First-principles data

An ultrathin sheet of HfSe₈Sn₂Zr was studied in WC, where its computed smallest valence-to-conduction band gap at the same k-point equals 1.027 eV.

Within MACE-MPA-0 (machine-learned potential), Mo₅W (space group P2/m) is found to have a ΔEf of 0.00 eV/atom.

Within hybrid DFT (HSE06), monoclinic CDP (space group P2₁/m) (ε = -4.5% along [001], all other strain components zero) is found to have a computed smallest valence-to-conduction band gap at the same k-point of 7.438 eV.

Ca₂HfO₆Zr (space group P4/mmm) was studied in DFT-PBEsol, where its effective mass of electrons equals 0.50 mₑ.

Within SevenNet-0 (machine-learned potential), Mg4ZnO5 (space group R-3m) is found to have an arithmetic mean of the Voigt and Reuss shear moduli of 80.75 GPa, a modulus of elasticity (Hill average) of 203.6 GPa, a c11 of 264.2 GPa, a c12 of 86.58 GPa, a c13 of 76.03 GPa and a c33 of 271.8 GPa.

Within MACE-MPA-0 (machine-learned potential), MnZrO3 (space group R3c) (-3% biaxial strain in the (0001) plane) is found to have a volume of 12.7 Å3/atom.

Within DFT-PBE, Co₃FeNi₃Pt (space group P4mm) (under uniaxial strain of -1% in the [001] direction) is found to have a cell length a of 3.622 angstrom, a c-axis length of 7.095 angstrom, a crystallographic density Dx of 10.77 g/cm3, an average distance from each atom to its closest neighbor of 2.507 angstrom, a shortest Ni–neighbor distance in the first coordination shell of 2.489 angstrom and a maximum distance from Ni to its first-shell neighbors of 2.604 angstrom.

Within DFT-PBE, C₅Nb₂Zr₃ (space group I4/mmm) (at a pressure of 5 GPa) is found to have an electronic density of states near the Fermi level (within about 0.2 eV) of 0.296 states/eV per atom.

Within PW91, RuAg (space group P4/mmm) is found to have an electronic density of states near the Fermi level (within about 0.2 eV) of 1.429 states/eV per atom, an average Fermi velocity of 3.520 10⁵ m/s and a spin polarization around the Fermi energy of 11.02 %.

Al₂Bi₂Cr₂O₉ (space group Pbam) was studied in PBE+U, where its volume equals 13.2 Å3/atom.

Within GFN1-xTB (tight binding), SnCSi6 (space group R3m) is found to have a c44 of 26.89 GPa, a Voigt-Reuss-Hill Poisson ratio ν_VRH of 0.357, a Vickers hardness (empirical model) of 4.643 GPa, a vL (polycrystal) of 6.632 km s⁻¹, a polycrystalline shear wave velocity of 3.128 km s⁻¹ and an elastic-constant Debye temperature TD of 387.6 K.

Within DFT-PBE, Be4Se3S (space group P-43m) (-2% biaxial strain in the (111) plane) is found to have a static εr of 7.6.

Hg4GaVO8 (space group F222) (+1.8% shear strain between [001] and [010]) was studied in PBE+D3(BJ), where its average distance from each atom to its closest neighbor equals 1.888 angstrom, its shortest O–neighbor distance in the first coordination shell equals 1.724 angstrom and its maximum distance from O to its first-shell neighbors equals 2.076 angstrom.

Within DFT (LDA), Al₃O₆Y (space group R3) (under uniaxial strain of -1.2% in the [0001] direction) is found to have a cell length a of 4.991 angstrom, a c-axis length of 12.87 angstrom, a crystallographic density Dx of 4.769 g/cm3, an average distance from each atom to its closest neighbor of 1.886 angstrom, a shortest Y–neighbor distance in the first coordination shell of 2.129 angstrom and a maximum distance from Y to its first-shell neighbors of 2.129 angstrom.

BGaP₂ (space group P3m1) was studied in PET-MAD-S 1.6 (machine-learned potential), where its c44 equals 70.03 GPa, its Voigt-Reuss-Hill Poisson ratio ν_VRH equals 0.210, its Vickers hardness (empirical model) equals 12.21 GPa, its vL (polycrystal) equals 7.649 km s⁻¹, its polycrystalline shear wave velocity equals 4.636 km s⁻¹ and its elastic-constant Debye temperature TD equals 608.8 K.

Within DFT (r2SCAN), Bi₂FeO₆Ru (space group C2/m) (at a pressure of 1.5 GPa) is found to have a volume of 12.6 Å3/atom.

Within DFT-PBEsol, CdHg4S4Te (space group R3m) is found to have a ΔEf of -0.25 eV/atom.

Experimentally, Rb2PdC2 (P-3m1) has an optical gap of 2.77 eV (at the absorption edge's inflection point, at an unstated temperature, by diffuse reflectance, on a powder). Within DFT-PBEsol, Rb2PdC2 (space group P-3m1) is found to have a computed energy gap of 1.52 eV.

AuCoNi₂Si₄ (space group Pm) was studied in DFT (r2SCAN) (remark: doubtful: it includes the strain energy of another functional's geometry), where its ΔEf equals -0.28 eV/atom.

Within GFN1-xTB (tight binding), AlB₃N₄ (space group Imm2) (remark: doubtful: it relaxed to a cell whose proportions differ from the given one's by over 8%) is found to have a volume of 11.5 Å3/atom.

Within DFT-PBEsol, lutetium scandate (space group P3m1) is found to have a static εr of 21.5.

Experimentally, unstrained TiS2 (P-3m1) has a volume of 19.14 Å³/atom (diffraction). TiS2 (space group P-3m1) (+1% biaxial strain in the (0001) plane) was studied in DFT (LDA), where its volume equals 17.5 Å3/atom.

Within WC, ordered Mg₀.₅Zn₀.₅O (space group P4̄m2) (+1% equibiaxial strain in (001)) is found to have an energy relative to the unstrained structure of 0.554 meV/atom and a mean biaxial stress (tension positive) of 0.896 GPa.

A sheet of InGaS2 (+0.5% uniaxial strain along a shortest lattice vector) was studied in DFT-PBEsol, where its ionization potential (IP) equals 6.20 eV.

Within DFT-PBEsol, I₂Na₄Se₂Sr (space group P4/mmm) is found to have a ΔEf of -1.26 eV/atom.

S₄SnTi (space group P3̄m1) was studied in PBE+D3(BJ), where its volume equals 20.4 Å3/atom.

Within AM05, AlIn₂O₆Y (space group R3) (ε = +1.6% along [0001], all other strain components zero) is found to have a reciprocal of the direction-averaged inverse hole effective mass of 2.248 mₑ, an energy relative to the unstrained structure of 1.982 meV/atom and a uniaxial stress (tension positive) of 3.727 GPa.

AsIn₃P₂ (space group P3m1) was studied in PET-OMAD-S (machine-learned potential), where its ΔEf equals -0.20 eV/atom.

In3Al2As2Sb3 (space group Imm2) (-1.5% biaxial strain in the (001) plane) was studied in DFT-PBE, where its volume equals 30.5 Å3/atom.

Within DFT (r2SCAN), CsCl-type cesium auride (space group Pm3̄m) (at a pressure of 4 GPa) is found to have an effective mass of electrons of 0.21 mₑ.

Within DFT-PBE, Ge₂Sn (space group P6̄m2) (+2% equibiaxial strain in (0001)) is found to have a cell length a of 4.358 angstrom, a c-axis length of 21.03 angstrom, a crystallographic density Dx of 5.071 g/cm3, an average distance from each atom to its closest neighbor of 2.591 angstrom, a shortest Ge–neighbor distance in the first coordination shell of 2.512 angstrom and a maximum distance from Ge to its first-shell neighbors of 2.710 angstrom.

Within WC, Li2InHg (space group Fm-3m) (at 2 GPa) is found to have an electronic density of states near the Fermi level (within about 0.2 eV) of 0.276 states/eV per atom.